Calculated properties

With PBEsol, we obtain for CoPd2NiGe8 [C2, no. 5] an atomic volume of 15.7 Å^3/atom. Calculations on CuTaVO6 [P1, no. 1] with PBEsol (remark: not the ground state; doubtful: the cells may differ in a second way, such as a distortion that only some of them made, so their differences needn't come from the stated change) yield an atomic volume of 11.5 Å^3/atom. Calculations on HfSe3 [P21/m, no. 11] with HSE06+D3(BJ) yield an atomic volume of 22.2 Å^3/atom. In experiments on BaYAgSe3 (Cmcm), the volume is 26.36 Å³/atom (diffraction). With r2SCAN+rVV10, we obtain for BaYAgSe3 [Cmcm] an atomic volume of 26.7 Å^3/atom. Calculations on Zr2NbBi [P4/mmm] with PBEsol yield an atomic volume of 21.2 Å^3/atom. With r2SCAN, we obtain for PtAu5Cu6 [Immm] an atomic volume of 14.3 Å^3/atom. Calculations on Sc2Ni2In [P4/mbm, no. 127] with PBEsol yield an atomic volume of 16.5 Å^3/atom. Calculations on CaNiRuGe2 [I-4m2, no. 119] with r2SCAN+rVV10 yield an atomic volume of 16.9 Å^3/atom. With EAM (force field), we obtain for NiPtAl [Pnma] an atomic volume of 13.6 Å^3/atom. With r2SCAN, we obtain for MnCo2Ga3 [P4/mmm, no. 123] an atomic volume of 12.3 Å^3/atom. With r2SCAN, we obtain for Ag3TeSe4 [Pmn21, no. 31] an atomic volume of 28.0 Å^3/atom. With mBEEF, we obtain for SrSiS3 [Pm-3m] an atomic volume of 20.1 Å^3/atom. Calculations on MoCrAsP3 [Cm, no. 8] with HSEsol yield an atomic volume of 13.6 Å^3/atom. Calculations on Cs2FeH4 [I4/mmm, no. 139] with r2SCAN yield an atomic volume of 24.5 Å^3/atom. Calculations on rock-salt InSe [Fm-3m, no. 225] with r2SCAN+SOC yield an atomic volume of 25.2 Å^3/atom. Calculations on Cu4Zn5 [I4/mmm, no. 139] with PBEsol yield an atomic volume of 12.5 Å^3/atom.